{"compound": "ZrTiO4", "space_group": "Cmmm, no. 65", "method": "MACE-MPA-0 (machine-learned potential)", "ΔHf [eV atom⁻¹]": -3.29, "expt.": "ZrTiO4 (alloy, Pbcn): formation enthalpy -2024 kJ/mol (298.15 K, oxide-melt solution calorimetry)"}
{"compound": "pyrite-type FeTe2", "method": "PBEsol", "frequency of the lowest Γ-point optical mode (negative values denote imaginary frequencies) [1/cm]": 101.6}
{"compound": "MnZnPCl", "system": "2D form", "method": "PBEsol", "remark": "not the ground state; doubtful", "electron work function [eV]": 4.63}
{"compound": "LiCo2GaO4", "space_group": "C2/m", "system": "+1% biaxial strain in the (001) plane", "method": "PBEsol", "largest Li–ligand distance in the first coordination shell [Å]": 2.023, "strain perpendicular to the (001) plane [%]": -0.741}
{"compound": "Nb2TiVS8", "space_group": "Cm, no. 8", "system": "(001) in-plane biaxial strain of +1%", "method": "HSE06", "total magnetic moment per atom [μ_B/atom]": 0.17}
{"compound": "C38-type MnAlGe", "method": "PBEsol", "total magnetic moment per atom [μ_B/atom]": 0.58, "expt.": "saturation moment per atom 0.567 μB (Cu2Sb type)"}
{"compound": "Ca2CuNi2O5", "space_group": "Cmmm, no. 65", "method": "PBE+U", "ΔHf [eV atom⁻¹]": -1.85}
{"compound": "Cs2RbInF6", "space_group": "Fm-3m, no. 225", "method": "PBEsol", "atomic volume [Å³ per atom]": 21.0}
{"compound": "rock-salt LiF", "method": "PBEsol", "theoretical minimum vertical band gap [eV]": 9.040, "expt.": "optical gap 12.61 eV (at an unstated temperature)"}
{"compound": "Sc6InN7", "space_group": "R-3m", "system": "at 6 GPa", "method": "BLYP", "hole effective mass (harmonic mean over directions) [m_e]": 0.391}
{"compound": "Ca2PbHf3O9", "space_group": "P4/mmm, no. 123", "system": "in the Sr2PbHf3O9 lattice", "method": "PBE", "average distance from each atom to its closest neighbor [Å]": 2.231, "average of the 12 shortest interatomic distances from the Ca site [Å]": 2.908}
{"compound": "Co2Cu2InTl", "space_group": "P-6m2, no. 187", "method": "LDA", "total magnetic moment per atom [μ_B/atom]": 0.37}
{"compound": "HfZr3O8", "space_group": "Amm2, no. 38", "system": "(001) in-plane biaxial strain of -1%", "method": "PBEsol", "theoretical minimum vertical band gap [eV]": 4.244}
{"compound": "TlTaS3", "space_group": "Pnma, no. 62", "method": "PET-OMat-S (machine-learned potential)", "atomic volume [Å³ per atom]": 24.6, "expt.": "volume 22.97 Å³/atom (diffraction)"}
{"compound": "Ca2BiNbO6", "space_group": "Pmm2, no. 25", "method": "PBEsol", "remark": "doubtful", "me* [m_e]": 2.29}
{"compound": "InAlO3", "space_group": "P63/mmc, no. 194", "system": "under 3 GPa pressure", "method": "HSE06@PBE", "theoretical band gap [eV]": 4.11}